1. kesterite-type Cu2ZnSnS4: PET-OMat-S (machine-learned potential) volume 20 Å³/atom [lab value: volume = 20.02 Å³/atom (293 K, diffraction)]
2. EuMoCoP2 (I-4m2, no. 119): MACE-MPA-0 (machine-learned potential) volume 16 Å³/atom
3. NaLa2TaS6 (P21/c): r²SCAN volume 23 Å³/atom
4. Ba3Au2Hg2As4 (P-3m1, no. 164): revPBE0 volume 28 Å³/atom